Computed values

hybrid DFT (HSE06) gives the (10-10) surface of BaMn3As3 (space group P63/m) (15.0 Å film) a calculated band-gap energy of 0.00 eV.
HSEsol predicts that HfNbSnS6 (space group P312) has an average DOS within approximately ±0.2 eV of the Fermi level of 0.150 states/eV per atom.
MACE-MPA-0 (machine-learned potential) predicts that Ta3Sc2C4 (space group No. 12) has a volume per atom of 12.8 A^3/atom.
DFT (r2SCAN) gives CoAgCs2I6 (space group No. 164) a volume per atom of 40.4 A^3/atom.
vdW-DF3-opt2 gives AlZn4Sc5 (space group No. 123) an average DOS within approximately ±0.2 eV of the Fermi level of 0.861 states/eV per atom.
DFT (r2SCAN) predicts that Cs4KRb3Cd8Sb4As4 (space group P1) has a calculated band-gap energy of 0.21 eV.
vdW-DF-C09 gives a (100)-oriented slab of IrCaP (slab thickness of about 8 Å, surface indexed in the ordered cell) a vacuum work function of 2.89 eV.
TM gives Ni_Ag in α′-InAg3 (doped with 8.33% nickel) an average DOS within approximately ±0.4 eV of the Fermi level of 0.351 states/eV per atom.
DFT (r2SCAN) gives the (110) surface of CsYHgSe3 (space group Cmcm) (4.1 Å film) a calculated smallest valence-to-conduction band gap at the same k-point of 2.335 eV. In experiments on bulk CsYHgSe3 (orthorhombic, Cmcm), the band gap is 2.54 eV (single crystal, (001) face, measured on (001) crystal face).
DFT (LDA) gives the SnLaMg2Ge(100) surface (space group No. 107) (8.8 Å thin film) an average DOS within approximately ±0.2 eV of the Fermi level of 0.605 states/eV per atom.
DFT (r2SCAN) gives O_B (9-fold site) in Ta3B4 (space group No. 71) (sublattice concentration 1/20) a substitution energy of -0.22 eV.
DFT (r2SCAN) gives Hf4Bi3Sb5 (space group Fmm2) a ΔH_mix relative to HfSb2 (P4/nmm) and HfBi2 (P4/nmm) of 3.686 meV per atom.
DFT (r2SCAN) predicts that Sn_As in Sr4As2Te (space group No. 141) (sublattice concentration 1/8) has a lattice parameter a of 9.262 Å, a unit cell dimension c of 13.79 Å, an average distance from the dopant site to its 6 nearest neighbors of 3.291 Å and a ΔV_atom/V_atom of 1.394 %.
PBEsol+DMFT gives Ti substituting for Mn in MgMn2O4 (space group Fddd) (1 in 8) a highest long-lived on-site d-electron moment in the paramagnetic (PM) phase of 4.790 μ_B and a largest instantaneous d-shell magnetic moment of 4.811 μ_B.
DFT (r2SCAN) gives the (311) surface of Ag (space group Fm-3m) (4.9 Å film) a surface energy per unit area of 1.05 J/m2. Experimentally, Ag (Fm-3m) has a mean surface energy of 1.14 J/m².
hybrid DFT (HSE06) gives AlBN2 (space group P-4m2) a calculated smallest valence-to-conduction band gap at the same k-point of 4.465 eV.
hybrid DFT (HSE06) predicts that the Sr3BaS4(110) surface (space group No. 123) (12.2 Å thin film) has a surface energy per unit area of 0.36 J/m2.
r2SCAN+rVV10 predicts that Ge substituting for Li in LiNbO2 (space group P63/mmc) (1 in 8) has a calculated widest DOS gap near the Fermi level E_F of 1.821 eV and a calculated energy of the lowest unoccupied state relative to the highest occupied state of 0.000 eV.
DFT (LDA) predicts that Ti5As3 (space group No. 193) has an average DOS within approximately ±0.4 eV of the Fermi level of 0.940 states/eV per atom.
DFT (r2SCAN) predicts that the NaKTeBr6(11-20) surface (space group No. 149) (11.0 Å thin film) has a surface energy per unit area of 0.25 J/m2.
DFT (r2SCAN) gives neutral V_W (site 3 of 3) in W3HfN2 (space group No. 99) (relative to the pure elements, supercell of 24 atoms) an E_form of 0.09 eV.
HSE06+D3(BJ) predicts that a 2D sheet of HfTe2 (space group No. 166) (1 monolayer) has an IP of 4.86 eV.
r2SCAN+rVV10 predicts that a neutral Se vacancy (site 1 of 5) in NbW3Se5Te3 (space group P3m1) (36-atom cell) has an average DOS within approximately ±0.4 eV of the Fermi level of 0.269 states/eV per atom.
hybrid DFT (HSE06) gives the (111) surface of vacancy-ordered double perovskite Cs2TeBr6 (space group Fm-3m) (18.8 Å film) a calculated band-gap energy of 2.90 eV. In the lab, bulk Cs2TeBr6 (Fm-3m) shows an optical gap of 2.2 eV (optical).
hybrid DFT (HSE06) gives the IrCs4O4(010) surface (space group No. 12) (10.0 Å thin film) (remark: doubtful) an IP of 3.83 eV.
PBE0 gives Sb2ScBiSe3Te3 (space group No. 6) a calculated band-gap energy of 1.58 eV.
WC gives Sc substituting for Ca (9-fold site) in Ca3Ni2Ga3 (space group P21/m) (1 in 12) (remark: doubtful: it includes the strain energy of another functional's geometry) a substitution energy of -0.22 eV.
DFT-PBEsol predicts that the (11-20) surface of Cd2Zn3Se5 (space group R3m) (8.2 Å film) has an electron affinity of 4.09 eV.
optB88-vdW predicts that neutral Sn_Rh (site 2 of 3) in BiSn3Rh4Sr2 (space group No. 115) (supercell of 30 atoms) has an average DOS within approximately ±0.4 eV of the Fermi level of 0.583 states/eV per atom.
DFT (r2SCAN) gives Be substituting for Ga in zinc-blende GaSb (space group F-43m) (1 in 16) a calculated widest DOS gap near the Fermi level E_F of 0.639 eV and a calculated energy of the lowest unoccupied state relative to the highest occupied state of 0.000 eV. In experiments on undoped GaSb (cubic, F-43m), the band gap is 0.7 eV (300 K).
DFT-PBEsol gives AlFe5Mn2 (space group No. 139) an average DOS within approximately ±0.2 eV of the Fermi level of 1.234 states/eV per atom, a spin polarization around the Fermi energy of 41.46 %, a Hill-averaged shear modulus G_H of 84.67 GPa, a VRH Young's modulus of 224.1 GPa, a single-crystal elastic constant C11 of 365.6 GPa and a single-crystal elastic constant C12 of 72.51 GPa.
HISS predicts that the (10-11) surface of Y4Pd2Ag (space group R-3m) (4.2 Å film) has an average DOS within approximately ±0.2 eV of the Fermi level of 0.736 states/eV per atom.